formula, symmetry, case, method, atomic volume [Å3/atom], experiment
Cd2 Ge3 O8, No. 12, uniaxial [100] strain of +2.4%, r2SCAN, 11.6, -
C3H3BrN2S3, No. 11, -, r2SCAN+D3(BJ), 16.3, -
Bi3SbSeTe5, R3m, -, rev-vdW-DF2, 33.2, -
Bi1 O6 Ti2 Y1, No. 107, -, PET-OMat-S (machine-learned potential), 15.6, -
trirutile ZnTa2O6, -, biaxially strained by +1% in the (100) plane, MACE-MPA-0 (machine-learned potential), 12.0, unstrained ZnTa2O6 (Pbcn): volume 11.32 Å³/atom (diffraction)
ordered La4AlSbSe0.5S1.5, No. 12, -, HISS, 30.0, -
C10H8, No. 14, -, r2SCAN+D3(BJ), 9.2, "volume 9.50 Å³/atom (80 K, diffraction)"
Be1 Cu3 O4, No. 215, -, r2SCAN, 9.8, -
Fe1 Ge1 Hf1 Ru1, No. 216, -, PBEsol, 14.0, -
S2 Se2 Sn1 Zr1, No. 81, at 1.5 GPa, PBEsol, 26.6, -
Ag4 Al1 Sc5, No. 123, -, PBEsol, 19.3, -
O5 Pr2 S2 Zr2, No. 139, at 5 GPa, r2SCAN, 17.0, -
TiMn2Pt, P4/mmm, spins parallel, vdW-DF-cx, 13.3, -
ordered HgS0.6Se0.4, No. 8, uniaxial [010] strain of +1.6%, PBEsol, 26.9, -
Ta3 Te8 W1, No. 187, at 8 GPa, r2SCAN+rVV10, 23.6, -
AlMo, C2/m, -, vdW-DF, 16.0, -
Ge3 Zr5, No. 193, -, PBEsol, 19.3, -
Mn3Au11, C2/m, -, SevenNet-l3i5 (machine-learned potential), 17.2, -
C3 Fe6 N2, No. 166, at 6 GPa, PET-OMat-S (machine-learned potential), 9.2, -
SrRu2O6, P-31m, +1.5% biaxial strain in the (11-20) plane, PBEsol, 13.7, -
Sc3Ga2Al3P8, Cmm2, +0.8% biaxial strain in the (001) plane, PBEsol, 22.3, -
Pd12 Ta1 Ti1 V2, No. 139, -, PBEsol, 14.5, -
Co1 Rh5, No. 10, parallel spins, PBEsol, 13.1, -
Y5S6, C2/m, -, r2SCAN, 22.8, -